compound  space group  case  theory  remark  result  observed
CaPdIn2  Cmcm  -  r2SCAN, for the best-conducting or the mean polarisation  -  energy of the first plasmon for the polarisation of highest conductivity or averaged over polarisations 11.78 eV  -
Rb$_{2}$Li$_{2}$HfSe$_{4}$  No. 12  -  DFT (r2SCAN)  -  ion-clamped dielectric constant (r²SCAN) 5.17  -
Sr$_{2}$H$_{2}$ICl  No. 99  gap: HSE06, wavelength: 1064, thickness: 500  r2SCAN with independent particles and HSE06's gap, where absorption reaches 1 per μm  by direct transitions alone, 0.67 eV above the indirect gap  threshold energy hν for an absorption coefficient of 1 per micron 5.40 eV  -
Hg(OH)F  No. 160  -  r2SCAN+rVV10  -  volume per atom 13.4 Å³/atom  Hg(OH)F (P212121): volume = 12.59 Å³/atom (diffraction)
NaGeSbO5  C2/c  -  DFT (r2SCAN)  -  maximum eigenvalue of the hole effective-mass tensor 5.53 m0; splitting between the top two valence bands at the VBM 0.39 eV; minimum energy separation to the next conduction band for states near the CBM 2.86 eV; smallest separation ΔE$_{min}$ to the next band for near-edge hole states 0.24 eV; splitting between the spin-up and spin-down conduction band minima 0.00 eV; energy separation between the VBM and the opposite-spin valence band edge 0.00 eV  -
YAuSiH  No. 156  -  DFT (PBEsol)  -  magnetization M 0.00 μB per atom  -
ordered MoSe$_{1.5}$S$_{0.5}$  No. 156  -  the Wannier-Mott model (on r2SCAN's masses and permittivity)  -  exciton Bohr radius (Wannier-Mott model) 12.5 Å; Wannier-Mott exciton binding energy 0.050 eV  -
CsCl-type LaMg  -  -  anisotropic Eliashberg theory in PBEsol  -  superconducting critical temperature T$_{c}$ (anisotropic Migdal–Eliashberg) 0.8 K  -
Zn$_{2}$TeI$_{2}$  No. 166  -  HSE06+D3  -  magnetization M 0.00 μB per atom  -
RbAsO2  I-4  -  DFT (PBEsol)  -  ρ$_{calc}$ 3.82 g/cm3  -
delafossite AgRhO$_{2}$  -  -  r2SCAN+rVV10  -  ρ$_{calc}$ 8.00 g/cm3; decomposition energy (negative if stable) 10 meV/atom; cohesive energy E$_{c}$ 4.41 eV per atom  -
Na2W2O7  P-1  -  r2SCAN+rVV10  -  magnetization M 0.00 μB per atom  -
TiO(SO$_{4}$)  No. 62  -  r2SCAN+rVV10  -  magnetization M 0.00 μB per atom  -
Pd$_{3}$In  No. 194  -  DFT (r2SCAN)  -  magnetization M 0.00 μB per atom  -
CaBe$_{2}$N$_{2}$  No. 140  -  r2SCAN, of the electrons alone, at long wavelengths  -  refractive index (RI) 2.185; birefringence 0.039  -
CsLaW2O8  I-4  -  DFT (r2SCAN)  -  enthalpy of formation -2.67 eV per atom  -
Pr$_{4}$Sc$_{5}$Rh$_{7}$O$_{24}$  No. 4  -  r2SCAN, of the electrons alone, at long wavelengths  -  refractive index (RI) 2.820; birefringence 0.281  -
LuSeI  No. 59  -  r2SCAN+D4  -  conduction-band density of states effective mass 0.81 m0; minimum energy separation to the next conduction band for states near the CBM 0.53 eV; electron effective mass in the lightest direction 0.30 m0; effective electron mass m$_{n}$* in the direction of largest mass 1.53 m0; energy of the next band above the CBM at the same k-point, relative to the CBM 0.66 eV; hole density-of-states effective mass 0.76 m0  -
tetragonal InTe  -  -  DFT (r2SCAN)  -  ρ$_{calc}$ 6.04 g/cm3; decomposition energy (negative if stable) 93 meV/atom; cohesive energy E$_{c}$ 2.72 eV per atom  density = 6.29 g/cm³ (tetragonal)
RaSrAs2  P-62m  -  r2SCAN+rVV10  -  volume per atom 34.7 Å³/atom  -
1T-ZrTe$_{2}$  No. 164  -  HSE06 with spin-orbit coupling  -  SOC-included electronic gap at the HSE06 level 0.00 eV; signed inversion gap at the HSE06 level (positive if normal, negative if inverted) 0.30 eV  -
TiBe$_{2}$B$_{2}$  No. 164  -  DFT (r2SCAN)  -  electron-phonon-coupling-weighted log-average phonon energy 45.4 meV; clean-limit London penetration depth (r2SCAN) 35 nm; ξ$_{clean}$ (r²SCAN) 89 nm; relative width of the superconducting gap distribution on the Fermi surface (r2SCAN functional) 13 %; r2SCAN-calculated λ × mean-squared phonon energy 1673 meV²  -
RbNaCoH5  Pmmm  -  hybrid DFT (HSE06)  -  calculated direct band gap 2.86 eV  -
BaMg(CO3)2  R-3c  temperature: 300  Boltzmann equation in r2SCAN  -  mean relative phonon linewidth at 300 K (r2SCAN) 26.7 %  -
BaCd$_{2}$As$_{2}$  No. 139  -  DFT (r2SCAN)  -  maximum eigenvalue of the hole effective-mass tensor 1.15 m0; hole density-of-states effective mass 0.42 m0; splitting between the top two valence bands at the VBM 0.56 eV; smallest separation ΔE$_{min}$ to the next band for near-edge hole states 0.47 eV; electron vs. hole anisotropy contrast 70.8; heavier-carrier mean m* 0.30 m0  -
KNb2O5  I41/amd  -  DFT (PBEsol)  -  volume per atom 12.3 Å³/atom  -
NaIO$_{3}$  No. 62  -  DFT (r2SCAN)  -  ion-clamped dielectric constant (r²SCAN) 3.21  -
La$_{3}$PtCd$_{5}$  No. 189  -  DFT (PBEsol)  -  enthalpy of formation -0.46 eV per atom  -
AgZn$_{5}$  No. 65  -  DFT (r2SCAN)  -  ρ$_{calc}$ 8.20 g/cm3; decomposition energy (negative if stable) 47 meV/atom; cohesive energy E$_{c}$ 1.68 eV per atom; DOS at the Fermi level 0.31 per eV per atom  -
LiSCN  No. 62  -  r2SCAN+rVV10  -  volume per atom 14.6 Å³/atom  -
ordered Mg$_{0.25}$Zn$_{0.75}$S  No. 215  -  r2SCAN with independent particles and HSE06's gap  -  independent-particle electronic dielectric constant 4.85; Abbe coefficient 20.6; polarization-dependent absorption edge shift 0.00 eV; maximum theoretical power conversion efficiency (PCE) of a solar absorber layer 500 nm thick 0.9 %; absorption coefficient at 589 nm 0.00 per μm  -
MoSe$_{2}$  No. 58  -  r2SCAN+rVV10  -  enthalpy of formation -0.44 eV per atom  MoSe2 (P63/mmc): formation enthalpy = -234.2 kJ/mol (powder, 298.15 K, fluorine-combustion calorimetry)